First-principles data

Q: What does HSE06 give for FeCuC5N6O (#107)?
A: The calculated band gap is 4.02 eV.

Task: estimate the SOGGA11 result for SrHfCu4Al2 (P-6m2) (on the lattice of CaHfCu4Al2).
Answer: calculated band gap 0.00 eV

Task: estimate the HSE06 result for WTi3 (#65).
Answer: calculated band gap 0.00 eV

Q: What does evGW0@r2SCAN give for Ag2CdSnSTe3 (#8)?
A: The calculated band gap is 0.47 eV.

Q: What does r2SCAN give for Hg2Zn3S2Te3 (#160) (+3% shear deformation between [1-100] and [11-20])?
A: The calculated band gap is 0.00 eV.

Task: estimate the r2SCAN result for Al5AsSb4 (#8).
Answer: calculated band gap 1.37 eV

Q: What does PBEsol+DMFT give for Mg3TiIr4 (#123)?
A: The calculated band gap is 0.00 eV.

Task: estimate the HSE06 result for ZrFe4Au (#216) ((001) biaxial strain, ε = -1.5%).
Answer: calculated band gap 0.00 eV

Task: estimate the HSEsol result for Ti6FeRuRh4 (#139).
Answer: calculated band gap 0.00 eV

Task: estimate the rev-vdW-DF2 result for SrPd2SiAs (#107).
Answer: calculated band gap 0.00 eV

Task: estimate the MS0 result for TaTi3C2N2 (P3m1).
Answer: calculated band gap 0.00 eV

Task: estimate the HSE06 result for PoGa2S4 (I4/m).
Answer: calculated band gap 2.52 eV

Task: estimate the HSE06 result for CaScTaIr2 (#119).
Answer: calculated band gap 0.00 eV

Q: What does HSE06 give for W3Ge (#223)?
A: The calculated band gap is 0.00 eV.

Task: estimate the rVV10 result for diphosphorus trisulfide (#166).
Answer: calculated band gap 0.47 eV

Q: What does optB86b-vdW give for BaHfN2 (#122) (constrained to the BaTiN2 lattice)?
A: The calculated band gap is 2.27 eV.
In experiments on unstrained BaHfN2 (P4/nmm), the band gap is 2.17 eV (polycrystal, optical absorption edge).